First-principles data

[r2SCAN+rVV10] SiAs4Se8 (F-43m): volume = 25 Å³ per atom
[r²SCAN] Ag27In4P (Pm-3m): shear modulus = 25 GPa, Young's modulus = 69 GPa
[r²SCAN] Ba8Pd15B (R3m): density = 8.47 g/cm³, energy above competing phases = 75 meV/atom, cohesive energy = 4.06 eV/atom, states at Fermi level = 0.46 per eV per atom
[r²SCAN] Hf3CoIrCuInSb2 (Pm): largest atomic moment = 0.91 μB, magnetisation = 0.00 T, size of the spin polarisation at Fermi level = 0.00 %, lead of parallel spins over the best other order = -21 meV per magnetic atom
[r²SCAN] Hf2S3 (Fddd): net moment = 0.0 μB per atom
[r²SCAN] Mn8Ir9Au5Al4 (Cmmm), (010) surface (remark: on (010), next to Au): barrier to splitting gaseous H2O in r2SCAN = 1.75 eV, energy of H2O's fragments side by side in r2SCAN = 1.10 eV
[r²SCAN] V5S8 (P63/mmc) (remark: the magnetic order is undecided): largest atomic moment = 1.74 μB, magnetisation = 0.15 T, size of the spin polarisation at Fermi level = 7 %, lead of parallel spins over the best other order = 3 meV per magnetic atom [expt.: V5S8 (C2/m): ordered moment = 1.5 μB (for V, neutron diffraction)]
[r²SCAN] Fe2Co3Pd5 (P4/mmm): volume = 13 Å³ per atom
[r²SCAN] Hg3Zn3Se4S2 (C2): electronic permittivity by r2SCAN = 7.71
[r2SCAN+D4] BiAsO3 (P21/c): theoretical least direct gap = 3.07 eV
[r²SCAN] GeSiO4 (I-4): bulk modulus = 28 GPa
[r²SCAN] Nb8N9 (I-4m2): shear modulus = 209 GPa, Young's modulus = 517 GPa
[HSE] Be2Ge3As2Te (P-4m2): theoretical least direct gap = 1.16 eV
[r²SCAN] Cd6Zn(SH)S6Cl (Pmn21): volume = 24 Å³ per atom
[RPBE] MnCo (P4/nmm), (001) surface: adsorption energy of OH by RPBE = -0.72 eV
[r²SCAN] Ni2ZnGe3 (Pn-3m): shear modulus = 43 GPa, Young's modulus = 115 GPa
[r²SCAN] Ta5HgBi2(001) surface (P4/mmm): work function = 4.3 eV
[r²SCAN] La4NiN2(010) surface (Cmcm): surface energy = 0.7 J/m²
[HSE] α-Ga4GeO8 (C2/m): theoretical least direct gap = 4.27 eV, density = 5.64 g/cm³, energy above competing phases = -5 meV/atom
[r²SCAN] SrMg2Pt2 (I4/mmm): energy of formation = -0.9 eV per atom
[r²SCAN] Zr3Nb2MnGe3 (Immm), (132) surface: surface energy = 1.8 J/m²
[HSE] Tl2GeO3 (P-1): energy of formation = -1.2 eV per atom
[the study of adsorption in HSE06+D4 (starting from r2SCAN's structures)] V4Zn2C3 (P-3m1), (0001) surface: adsorption energy of CO by HSE06+D4 = -0.52 eV
[r²SCAN] Cu5Si (P21): density = 8.19 g/cm³, energy above competing phases = -3 meV/atom, cohesive energy = 4.09 eV/atom, states at Fermi level = 0.20 per eV per atom [expt.: Cu5Si (cubic, P4332): density = 7.9 g/cm³]